First-principles data

With HSE06, we obtain for YInO3 (space group R32) a theoretical min. direct gap of 4.374 eV.

With PET-MAD-S 1.6 (machine-learned potential), we obtain for Ta3Mo5 (space group Pmmm) (+3% biaxial strain in the (010) plane, other dimensions held) an E(ε) − E(0) of 37.13 meV per atom and an average in-plane stress (σ_xx + σ_yy)/2 (tensile > 0) of 11.48 GPa.

With LDA, we obtain for TiTaC2 (space group R-3m) a density of states within about 0.2 eV of the Fermi energy of 0.298 states/eV per atom and an average Fermi velocity of 6.696 10⁵ m/s.

In the lab, TaP (I41md) shows a highest zone-centre phonon of 411 cm⁻¹ (single crystal, Raman at room temperature). With PBE, we obtain for TaP (space group I41md) (remark: without LO-TO splitting) a highest phonon wavenumber at q = 0 (without LO–TO splitting) of 404 1/cm.